Computed values

DFT-PBEsol run on scheelite-type BaWO4, external pressure of 1.5 GPa finished: mean atomic volume = 16.1 Å³ per atom
CAM-B3LYP run on AlBAs2 [R3m, no. 160] finished: mean atomic volume = 18.1 Å³ per atom
DFT-r2SCAN run on PtAg3 [Pm-3m], +1% biaxial strain in the (111) plane (remark: without LO-TO splitting) finished: highest-frequency Γ mode without LO–TO splitting = 173 cm-1
DFT-PBEsol run on CsZnAlF6 [P312, no. 149] finished: E_form = -3.02 eV atom⁻¹
DFT-PBEsol run on Na2NiPd2 [C2/m] finished: net spin moment = 0.11 μB/atom
GW (G0W0@r2SCAN) run on ordered In0.5Al0.5P [P-4m2, no. 115], (001) plane strained biaxially by +2% finished: calculated direct band gap = 2.532 eV; vs measured: In0.5Al0.5P (alloy, F-43m): smallest direct gap = 2.69 eV (film, 5 K)
DFT-r2SCAN run on Y2TeSe [P4mm] finished: room-temperature resistivity = 71.6 μΩ-cm
SevenNet-0 (machine-learned potential) run on CaB2O4 [Cccm, no. 66] (remark: without LO-TO splitting) finished: highest-frequency Γ mode without LO–TO splitting = 1319 cm-1
rVV10 run on PdSe2Br6 [P-1], at 4 GPa finished: lowest optical phonon frequency at Γ (imaginary shown as negative) = 47.46 cm-1
BLYP+U run on NiWO4 [P2/c, no. 13], (100) plane strained biaxially by +3% (remark: not the ground state) finished: maximum spin magnetic moment on a single atom = 1.782 Bohr magnetons; vs measured: NiWO4 (P2/c): ordered moment = 2.25 μB (for Ni, by neutron diffraction, on a single crystal)
DFT-PBEsol run on K2SrO2 [P-3m1, no. 164] finished: single-crystal elastic constant C44 = 1.37 GPa, VRH Poisson's ratio = 0.224
PBE0-1/3 run on ordered Sc0.5In0.25Al0.25N [P2/m, no. 10] finished: calculated VBM–CBM gap = 3.94 eV
DFT (LDA) run on Cu2HgGeTe2SSe [Cm, no. 8] finished: electronic density of states near the Fermi level (within about 0.2 eV) = 0.086 states/eV per atom
DFT-r2SCAN run on Zn2Ga2O5 [R3m, no. 160], (10-10) plane strained biaxially by -1.5% (remark: without LO-TO splitting) finished: highest-frequency Γ mode without LO–TO splitting = 692 cm-1
r2SCAN+D3(BJ)-ATM+SOC run on SbSO [I4/mmm, no. 139], uniaxial strain ε = -2% along [110] finished: mean atomic volume = 17.1 Å³ per atom
DFT-HSE06 run on GaAlN2 [P3m1] finished: calculated VBM–CBM gap = 4.23 eV